DFT results

Sc2RuGa3 in P63/mmc by r²SCAN → hydrostatic bulk modulus 118 GPa
Ir4RuY5 in P4/mmm, no. 123 by r²SCAN → hydrostatic bulk modulus 134 GPa
Ga2Mo3O12 (gallium molybdate) in Pbcn, no. 60 by r²SCAN → hydrostatic bulk modulus 40.2 GPa
Nb3GaBi6O18 in P1, no. 1 by r²SCAN → hydrostatic bulk modulus 75.1 GPa
NaScGe2O6 in C2/c by r²SCAN → hydrostatic bulk modulus 77.4 GPa [experiment: bulk modulus 79 GPa (single crystal, single-crystal X-ray diffraction in a diamond-anvil cell)]
W3Co3N in Fd-3m by r²SCAN → hydrostatic bulk modulus 291 GPa
Bi2Sr2Te5 in P-3m1, no. 164 by r²SCAN+rVV10 → hydrostatic bulk modulus 31.9 GPa
Bi2YLa3 in P-4m2, no. 115 by r²SCAN+rVV10 → hydrostatic bulk modulus 51.0 GPa
Zn2GeSiAs4 in I-42m, no. 121 by r²SCAN → hydrostatic bulk modulus 73.2 GPa
CeNi2Ge2 in I4/mmm by r²SCAN → hydrostatic bulk modulus 111 GPa
Sr6CdZr(BO3)6 in R-3 by r²SCAN → hydrostatic bulk modulus 75.2 GPa
Mg2B25 in P-4n2, no. 118 by r²SCAN → hydrostatic bulk modulus 204 GPa
GaNiV4C2 in P-6m2, no. 187 by r²SCAN → hydrostatic bulk modulus 208 GPa
ZnEr2BaO5 in Pnma, no. 62 by r²SCAN → hydrostatic bulk modulus 145 GPa
luzonite-type In0.25Ga0.75P by r²SCAN → hydrostatic bulk modulus 81.7 GPa
Hf2ZnNaF11 in C2/m, no. 12 by r²SCAN → hydrostatic bulk modulus 78.6 GPa